Calculated properties

RuPt2 in P-3m1 by SevenNet-0 (machine-learned potential) (remark: without LO-TO splitting) => highest-frequency Γ mode without LO–TO splitting 252 cm⁻¹
NaAgAl2S4 in I-4, -2% biaxial strain in the (001) plane by CHGNet 0.3.0 (machine-learned potential) => elastic strain energy 1.244 meV/atom, mean biaxial stress (tension positive) -0.477 GPa
Ga2PSb in Cm by r2SCAN => V/N 24.2 Å^3/atom
HfScTa4 in F-43m by r2SCAN => calculated energy band gap 0.00 eV
YBiO2I2 in P4mm, under biaxial strain of +3% in the (001) plane, other dimensions fixed by evGW@r2SCAN => calculated energy band gap 3.30 eV
Hg2PdCu3 in P-3m1 by r2SCAN => D(E) averaged from about 0.2 eV below to about 0.2 eV above EF 0.312 states/eV per atom
Sr6SiGeO2 in Imm2 by r2SCAN => calculated energy band gap 0.42 eV
NaZn2AlTe4 in I-42m by r2SCAN => CBM effective mass 0.16 m_e
TaIrPtAl in R3m by MACE-MPA-0 (machine-learned potential) (remark: doubtful: it relaxed to a cell whose proportions differ from the given one's by over 8%) => heat of formation -0.60 eV atom⁻¹
Ni5In in C2/m by PET-OMat-S (machine-learned potential) => lowest zone-center optical phonon frequency (negative if imaginary) 103.3 cm⁻¹
Ta2MnRu in Fm-3m by PET-OMat-S (machine-learned potential) => Hill-averaged shear modulus GH 77.73 GPa, isotropic Young's modulus in the Voigt–Reuss–Hill (VRH) scheme 210.5 GPa, elastic tensor component C11 347.3 GPa, elastic tensor component C12 187.1 GPa, elastic tensor component C44 76.17 GPa, ν_VRH 0.354
Ca2AgCuS4 in C2/m by PET-OMAD-S (machine-learned potential) => lowest zone-center optical phonon frequency (negative if imaginary) 32.62 cm⁻¹
CrRh2Pt in C2/m by AM05+SOC => D(E) averaged from about 0.4 eV below to about 0.4 eV above EF 1.108 states/eV per atom, largest atomic spin magnetic moment 2.158 μ_B, magnitude of the largest atomic orbital magnetic moment 0.040 μ_B
Li6SbAs in P-6m2, m/n superlattice, m = 1, n = 1 by PBEsol => static relative permittivity 12.7
dimanganese antimonide in P4/nmm by WC (remark: not the ground state) => D(E) averaged from about 0.2 eV below to about 0.2 eV above EF 0.982 states/eV per atom, spin polarization near EF -0.76 %, largest atomic spin magnetic moment 2.799 μ_B; vs lab value: ordered moment = 2.13 μB (single crystal, for Mn, single-crystal neutron diffraction extrapolated to 0 K)
alpha-germanium telluride by r2SCAN => lowest zone-center optical phonon frequency (negative if imaginary) 107.6 cm⁻¹, directionally averaged lattice thermal conductivity κL at 300 K 3.395 W/(m K), lattice contribution to the thermal conductivity normal to the c axis at 300 K 4.183 W/(m K), κL along the c axis at 300 K 1.820 W/(m K), average lattice thermal conductivity of the isotopically pure crystal at 300 K 3.495 W/(m K); vs lab value: thermal conductivity = 2.04 W/(m K) (lattice part), thermal conductivity = 1.75 W/(m K) (polycrystal, 295 K, less the electrons' part, laser flash), thermal conductivity = 3.37 W/(m K) (rhombohedral, polycrystal, 7.8e+20 carriers per cm³, 298 K, lattice part)
Sr2CaRuSe6 in I4/m by PBEsol => lowest zone-center optical phonon frequency (negative if imaginary) -112.0 cm⁻¹
V4PdZn in P4/mmm by PET-OMat-S (machine-learned potential) => heat of formation -0.06 eV atom⁻¹
ZrZnGe2 in P4/nmm by SevenNet-l3i5 (machine-learned potential) => elastic tensor component C44 30.66 GPa, ν_VRH 0.352, longitudinal sound velocity vl (polycrystalline) 4.708 km s⁻¹, shear sound speed (polycrystalline) 2.249 km s⁻¹, θD from elastic constants 289.6 K
SrYAgS2Se in Cmcm by LMBJ => CBM effective mass 0.91 m_e
In2HfO5 in Cmcm by PBEsol => lowest zone-center optical phonon frequency (negative if imaginary) 74.66 cm⁻¹, average ε∞ 4.257, directionally averaged lattice thermal conductivity κL at 300 K 6.604 W/(m K), average lattice thermal conductivity of the isotopically pure crystal at 300 K 6.612 W/(m K), orientationally averaged refractive index in the long-wavelength limit 2.063
KScTe2 in P63/mmc, on the lattice of RbScTe2 by r2SCAN => static relative permittivity 15.3
InSc2Zr in P4/mmm by WC => V/N 22.3 Å^3/atom
Au2HgSiS3Te in Cm by HSE06 => calculated energy band gap 1.03 eV
K2ZnPbO4 in P2/m, at the lattice parameters of K2CdPbO4 by PBEsol => lowest zone-center optical phonon frequency (negative if imaginary) 49.71 cm⁻¹
magnesium silicide in P-62m by PBEsol => D(E) averaged from about 0.2 eV below to about 0.2 eV above EF 0.244 states/eV per atom
Sn2TeSe4S2 in C2 by r2SCAN+D3(BJ) => average distance from S to its 3 nearest neighbors 2.621 Å, average distance from Se to its 3 nearest neighbors 2.739 Å
TiNH in F-43m by HSE06 => calculated energy band gap 1.27 eV
InGa2Al2As5 in R3m by optB88-vdW => calculated smallest direct gap 0.396 eV
Hf2ZrTi3Al6 in C2/m by PET-OMat-S (machine-learned potential) => heat of formation -0.39 eV atom⁻¹
CuC4N2H4Cl2 in C2/m, at a pressure of 3 GPa by rVV10 => net magnetic moment μ 0.08 μB/atom
TiNi2 in Cmcm, +1% uniaxial strain parallel to [010] by vdW-DF3-opt2 (remark: doubtful: the average over energy may be far from the value at the Fermi level itself, and can even change the other way) => D(E) averaged from about 0.2 eV below to about 0.2 eV above EF 0.889 states/eV per atom